Simulation summary

RuSr3NaO6 (12-32) in R-3c | r²SCAN | surface energy 1.2 J/m2
Ru7Co in P-6m2 | r²SCAN | bulk modulus 314 GPa
ThFe2Co3 in Cmmm, (110) surface | r²SCAN | adsorption energy of O by r2SCAN -2.923 eV
kyawthuite (BiSbO4) in C2/c | G₀W₀@r²SCAN (with r²SCAN's spin-orbit coupling added) | calculated least direct gap by G0W0 with spin-orbit coupling 4.45 eV | calculated excess of the least direct gap over the band gap by G0W0 with spin-orbit coupling 0.04 eV
AuBi15Lu16O48 in R3 | r²SCAN (remark: the magnetic order is undecided) | net magnetic moment 0.0 μB/atom
InBa2 in Pnma | r²SCAN (remark: the magnetic order is undecided) | largest atomic moment 0.14 μB | magnetisation 0.04 T | size of the spin polarisation at Fermi level 18 %
distorted-rutile niobium dioxide in I4_1/a, interstitial carbon atom | r²SCAN | change of the cell's net moment with one C atom added 0.00 μB
AuKO in I4/mmm | r²SCAN+U | calculated band gap 1.8 eV
Sc2Ni2Sn in P4/mbm | r²SCAN | bulk modulus 112 GPa
WB4 in P63/mmc, face: (0 0 1), rich: B | r²SCAN | surface energy of the lowest termination of (001) at the B-rich limit 3.22 J/m² | work function of the lowest termination of (001) at the B-rich limit 5.67 eV
NdCo2P2 in I4/mmm | r²SCAN (remark: 4f moments left out; the magnetic order is undecided) | largest atomic moment 0.87 μB | magnetisation 0.27 T | size of the spin polarisation at Fermi level 14 % | lead of parallel spins over the best other order 0.0 meV per magnetic atom; vs expt.: ordered moment 2.78 μB (for Nd, 2 K, neutron powder diffraction)
AlCo2Fe2 in R-3m | r²SCAN+rVV10 | bulk modulus 180 GPa
V2In2O7 (100) in C2/m | r²SCAN | surface energy 0.9 J/m2
copper vanadium telluride in P-43m | HSE06 | formation energy -0.4 eV/atom
Zr15N16 in P-1 | r²SCAN+rVV10 | shear modulus 159 GPa | Young's modulus 393 GPa
Ti2MnMgO6 (11-20) in R3, on: cation | r²SCAN+U (remark: with the H2O split) | adsorption energy of H2O on a metal or metalloid ion -1.67 eV | adsorption energy of CO on a metal or metalloid ion less that of H2O 1.10 eV
MgErCsTe3 in Cmcm | r²SCAN | density 5.17 g/cm³ | energy above competing phases -7 meV/atom
Al16Sr7GeSi16O64 in P-3, no spin | r²SCAN | formation energy -3.2 eV/atom
Pt5Te4 in P2_1/c | LDA | calculated band gap 0.0 eV
C15 HfNi2 in Fd-3m, (100) surface, no spin | r²SCAN | work function 4.0 eV
Zn2Rh3Si in Cmmm | RPBE | adsorption energy of H by RPBE -0.28 eV | adsorption energy of CO by RPBE -1.56 eV | adsorption energy of H less that of CO by RPBE 1.28 eV
baddeleyite-type niobium oxynitride (111) | r²SCAN | surface energy 1.4 J/m2
BeHgTe2 in I-42d | DD-RSH-CAM with spin-orbit coupling | calculated excess of the least direct gap over the band gap by DD-RSH-CAM 0.00 eV
trititanium pentoxide in C2/m, no spin | r²SCAN | volume 11 Å³/atom; vs expt.: Ti3O5 (C2/m): volume 10.93 Å³/atom (diffraction)
Ba2MgAl7 in C222 | r²SCAN+rVV10 | bulk modulus 53 GPa
alpha-Ta2C in P-3m1, face: (0 1 1), rich: C | PBEsol | surface energy of the lowest termination of (011) at the C-rich limit 2.82 J/m² | work function of the lowest termination of (011) at the C-rich limit 4.49 eV
CuAlGeTe4 in I-4 | r²SCAN+rVV10 | calculated band gap 0.3 eV
RuSc3C4 in Immm | PBEsol | shear modulus 121 GPa | Young's modulus 302 GPa
orthorhombic barium orthosilicate in Pnma | r²SCAN+rVV10 | bulk modulus 85 GPa
Bi2WO6 in Aea2 | G₀W₀@r²SCAN (with r²SCAN's spin-orbit coupling added) | calculated least direct gap by G0W0 with spin-orbit coupling 3.42 eV | calculated excess of the least direct gap over the band gap by G0W0 with spin-orbit coupling 0.00 eV
ZrHf2N2 (01-15) in R-3m | r²SCAN+rVV10 | work function 3.4 eV
C14 Be2Fe | r²SCAN | density 4.74 g/cm³ | energy above competing phases -88 meV/atom | cohesive energy 4.32 eV/atom | states at Fermi level 0.27 per eV per atom; vs expt.: density 4.632 g/cm³ (X-ray density)